First-principles data

intermetallic MgAg$_{3}$Sn [Cmcm], (151) face by DFT (r2SCAN) => electron work function 4.28 eV
Mn2OF3 [Imma] by r²SCAN+U (remark: without scattering by spins) => a-axis lattice thermal conductivity κ$_{lat}$ at 300 K (r2SCAN+U, phonon BTE) 7.33 W/mK, lattice thermal conductivity along the b axis at 300 K (BTE, r2SCAN+U) 5.30 W/mK, r²SCAN+U Boltzmann transport lattice thermal conductivity κ$_{lat}$ along [001] at 300 K 4.54 W/mK, largest eigenvalue of κ$_{lat}$ (r2SCAN+U, phonon BTE, T = 300 K) 7.33 W/mK, average lattice thermal conductivity of the isotopically pure crystal at 300 K (BTE, r2SCAN+U) 5.73 W/mK
ZnAl$_{2}$GeN$_{4}$ [I$\bar{4}$2m] by PBEsol, with the gap widened to HSE06's => ε$_{∞}$ (scissor-corrected to the HSE06 gap) 4.6, static relative permittivity ε$_{r}$ with the bandgap opened to match HSE06 8.6
beta-sodium gallate by HSE06 with independent particles => constringence from HSE06 hybrid-functional bands 38.8, HSE06 high-frequency dielectric constant in the independent-particle approximation 2.67, α at 193 nm based on the HSE06 electronic structure 18.15 per μm
titanium zinc nitride Ti$_{3}$ZnN [P4/mbm] by DFT (r2SCAN) => mass per unit volume 5.43 g/cm^3, cohesive energy 5.05 eV atom⁻¹, density of states at the Fermi level 0.648 per eV per atom
GaPd2Pr [Pnma] by DFT (r2SCAN) (remark: 4f levels left out) => calculated band-gap energy 0.00 eV
yttrium gallium arsenide Y$_{2}$GaAs [Cmcm] by DFT (r2SCAN) => ρ$_{ph}$(300 K) along the best-conducting direction (r2SCAN, SOC-corrected where applicable) 27.75 uOhm cm
barium bismuthate [Pm$\bar{3}$m] by DFT (PBEsol) => calculated band-gap energy 0.00 eV
Na$_{2}$MgSiO$_{4}$ [Pc], (010) face by DFT (r2SCAN) => surface energy γ 0.89 J/m^2
Ti$_{6}$ON [P$\bar{3}$1c], (11$\bar{2}$2) face by DFT (r2SCAN) => surface energy γ 2.17 J/m^2
Na$_{4}$ZnTeO$_{6}$ [C2] by DFT (r2SCAN) => formation energy per atom -1.70 eV atom⁻¹
HgCd4S5 [R3m], temperature: 300, mass of: Hg, mass: 112.4 by Boltzmann equation in r²SCAN+rVV10, with Hg's mass set to 112.4 => coherence fraction κ$_{C}$/(κ$_{P}$ + κ$_{C}$) at 300 K from r2SCAN BTE calculations with one element's mass modified 6.79 %, r2SCAN BTE 4ph share of heat-carrying phonon scattering at T = 300 K with mass substitution on one element 43.3 %, phonon mean free path at 50% cumulative lattice thermal conductivity at 300 K (BTE, r2SCAN, one element's mass changed) 14.0 nm, κ$_{L}$ along a at 300 K (BTE, r2SCAN, one element's mass modified) 2.75 W/mK, r2SCAN lattice thermal conductivity κ$_{lat}$ in the b direction at 300 K from the Boltzmann transport equation with one element's mass altered 2.75 W/mK, lattice thermal conductivity along the c axis at 300 K (BTE, r2SCAN, one element's mass modified) 1.79 W/mK
RbBiO2 [C2/c] by r²SCAN+rVV10 => volume 20.5 A^3/atom
AgCuCdSiTe4 [I-4], (103) surface by DFT (r2SCAN) (remark: may be polar) => surface energy γ 0.37 J/m^2
calcium praseodymium beryllium oxide CaPr$_{2}$BeO$_{5}$ [Pna2$_{1}$] by DFT (r2SCAN) => electronic contribution to the dielectric constant from r2SCAN 4.27
K2Ti2O5 [C2/m] by DFT (r2SCAN) => electronic contribution to the dielectric constant from r2SCAN 3.35
strontium bismuth nitride Sr$_{5}$Bi$_{3}$N [P6$_{3}$/mcm] by r²SCAN+rVV10 => formation energy per atom -1.02 eV atom⁻¹
HgZrS2 [R-3m] by r²SCAN+rVV10 => volume 24.7 A^3/atom
defect chalcopyrite mercury indium selenide by hybrid DFT (HSE06) => calculated minimum direct band gap 1.45 eV; vs measured: band gap 1.58 eV (experimental column of Table 2)
lithium bismuth sulfide Li$_{5}$BiS$_{4}$ [P2/m] by r²SCAN+D4 => bulk modulus K 47 GPa
intermetallic CaNi$_{5}$ [P6/mmm] by r²SCAN+rVV10 => volume 13.2 A^3/atom
bismuth iridium oxide Bi$_{2}$IrO$_{6}$ [P4$_{2}$/mnm] by r²SCAN, from the optical spectrum => intraband plasma frequency 1.54 eV
barium niobium oxide Ba$_{4}$Nb$_{2}$O$_{9}$ [P$\bar{3}$c1] by DFT (r2SCAN) => formation energy per atom -3.07 eV atom⁻¹
CaH2P2O7 [C2/c] by hybrid DFT (HSE06) => calculated minimum direct band gap 7.78 eV